Calculations on Si2Ge (space group P63/mmc) (at 15 GPa) with GGA-PBE yield an electronic density of states near the Fermi level (within about 0.2 eV) of 0.405 states/eV per atom.
With vdW-DF-cx, we obtain for orthorhombic Mg₃Zn₄S₃Se₄ (space group #44) (biaxially strained by -4.5% in the (001) plane) a hole effective mass (harmonic mean over directions) of 0.428 mₑ, a ΔE vs. the undeformed cell of 20.68 meV atom⁻¹ and a mean in-plane normal stress in the tension-positive convention of -3.267 GPa.
With DFT-LDA, we obtain for rhombohedral sodium lithium niobium oxide (NaLiNb₂O₆) (space group #146) (-3% strain applied along the [0001] axis) (remark: doubtful) a me* of 1.41 mₑ.
With GGA-PBE, we obtain for tetragonal lanthanum scandium aluminum oxide (La₂ScAlO₆) (space group #123) (P = 3 GPa) a cell volume per atom of 12 Å³ per atom.
Experiment gives InGaP2 (alloy, F-43m) a band gap of 1.9 eV (295 K). Calculations on CuAu-ordered InGaP₂ with RPBE+D3 yield a theoretical minimum direct band gap of 0.929 eV.
Calculations on tetragonal PNbS₄ (space group #82) with GGA-PBE yield a cell volume per atom of 27 Å³ per atom.
With GGA-PBE, we obtain for hexagonal CsSn₂AsBr₂ (space group #187) a bulk modulus K of 26 GPa.
Calculations on tetragonal NiAg₃ intermetallic (space group #123) with MACE-MPA-0 (machine-learned potential) (remark: without LO-TO splitting) yield a highest optical phonon frequency at Γ of 178 cm^-1.
Calculations on hexagonal tungsten molybdenum bismuth bromide (WMoBi₂Br₂) (space group #187) with rev-vdW-DF2 yield a net spin moment of 0.1 μ_B/atom.
With r²SCAN, we obtain for trigonal In₂AlAsSb₂ (space group #156) (P = 2 GPa) (remark: doubtful: the gap is so narrow that the bands may be crossed or inverted) a theoretical minimum direct band gap of 0.048 eV.
Calculations on cubic KBaZrNbO₆ (space group #216) (biaxially strained by +0.8% in the (001) plane) with GGA-PBEsol yield a cell volume per atom of 14 Å³ per atom.
With GGA-PBEsol, we obtain for a two-dimensional (2D) nanosheet of vanadium tin sulfide (VSn₃S₈) (biaxial strain ε∥ = +0.75%) (remark: doubtful) an average in-plane stress σ2D (+ tensile, − compressive) of 0.691 N/m.